{"formula": "ordered Ga0.5Al0.5P", "sg": "P-4m2, #115", "xc": "PBEsol", "unit cell dimension a [angstrom]": 3.859, "unit-cell parameter c [angstrom]": 5.450, "density [g/cm3]": 3.246, "mean distance to the closest neighbouring atom [angstrom]": 2.361, "minimum distance from Al to its nearest neighbors [angstrom]": 2.363, "largest Al–ligand distance in the first coordination shell [angstrom]": 2.363}
{"formula": "KCu4As2", "sg": "R-3m, #166", "case": "+3% biaxial strain in the (0001) plane, other dimensions held", "xc": "PBE", "average DOS within approximately ±0.2 eV of the Fermi level [states/eV per atom]": 0.326, "energy difference ΔE with respect to the unstrained lattice [meV/atom]": 17.36, "direction-averaged in-plane stress σ_ip (positive for tension) [GPa]": 4.784}
{"formula": "PbSnMoO6", "sg": "P312", "xc": "PBE", "theoretical smallest valence-to-conduction band gap at the same k-point [eV]": 0.908}
{"formula": "Zn4InGaO7", "sg": "P63/mmc", "xc": "MACE-MPA-0 (machine-learned potential)", "volume [Å3/atom]": 12}
{"formula": "ordered Mg0.5Zn0.5O", "sg": "P-4m2, #115", "case": "+1% biaxial strain in the (001) plane, other dimensions held", "experiment": "Mg0.5Zn0.5O (alloy, P63mc): band gap 4.5 eV (film)", "xc": "PBE", "theoretical E_g [eV]": 1.9}
{"formula": "YBiGa2O6", "sg": "R3, #146", "xc": "PBE", "formation energy [eV per atom]": -2.1}
{"formula": "B2 AuZn", "sg": "Pm-3m, #221", "experiment": "volume 15.48 Å³/atom (diffraction)", "xc": "SCAN", "volume [Å3/atom]": 15}
{"formula": "ZrSiC2", "sg": "P3m1, #156", "case": "P3m1 order with 38% unlike pairs", "xc": "PBE", "density [g/cm3]": 4.429, "mean distance to the closest neighbouring atom [angstrom]": 1.992, "unit cell dimension a [angstrom]": 3.321, "unit-cell parameter c [angstrom]": 22.51}
{"formula": "YMn2GeC", "sg": "Cmcm, #63", "case": "no spin", "xc": "PBEsol", "average DOS within approximately ±0.4 eV of the Fermi level [states/eV per atom]": 0.955, "total energy relative to the ferromagnetically initialized calculation [meV per Mn atom]": 71.75}
{"formula": "AuZn2Sn2", "sg": "Ccc2, #37", "case": "+1.5% uniaxial strain along [010], other dimensions held", "xc": "PBE+D3(BJ)", "average DOS within approximately ±0.2 eV of the Fermi level [states/eV per atom]": 0.392}
{"formula": "Co2HfSi2", "sg": "I4/mmm", "case": "+2.4% uniaxial strain along [001]", "xc": "WC", "average DOS within approximately ±0.2 eV of the Fermi level [states/eV per atom]": 0.475, "energy difference ΔE with respect to the unstrained lattice [meV/atom]": 5.475, "stress along the uniaxial loading direction (positive for tension) [GPa]": 6.158}
{"formula": "Sc3In2Al3N8", "sg": "Cm", "xc": "r2SCAN", "volume [Å3/atom]": 11}
{"formula": "ordered In0.25Al0.75As", "sg": "R3m, #160", "case": "+0.8% biaxial strain in the (0001) plane", "xc": "PBE", "directionally averaged hole effective mass (harmonic mean) [m_e]": 0.173, "energy difference ΔE with respect to the unstrained lattice [meV/atom]": 1.324, "direction-averaged in-plane stress σ_ip (positive for tension) [GPa]": 1.065}
{"formula": "wurtzite MgTe", "sg": "P63mc", "case": "-1.5% biaxial strain in the (0001) plane", "xc": "LDA", "energy difference ΔE with respect to the unstrained lattice [meV/atom]": 2.955, "direction-averaged in-plane stress σ_ip (positive for tension) [GPa]": -0.966}
{"formula": "tin(IV) oxide", "case": "2D sheet, -1% uniaxial strain in its plane, at right angles to a shortest lattice vector", "xc": "PBEsol", "mean distance to the closest neighbouring atom [angstrom]": 2.083, "distance between the outermost atomic planes [angstrom]": 2.018, "minimum distance from Sn to its nearest neighbors [angstrom]": 2.083, "largest Sn–ligand distance in the first coordination shell [angstrom]": 2.097, "in-plane transverse strain [%]": 0.293}
{"formula": "MgW", "sg": "Cmmm, #65", "case": "+1.5% biaxial strain in the (001) plane", "xc": "LDA", "remark": "without LO-TO splitting", "highest optical phonon frequency at Γ [cm-1]": 293}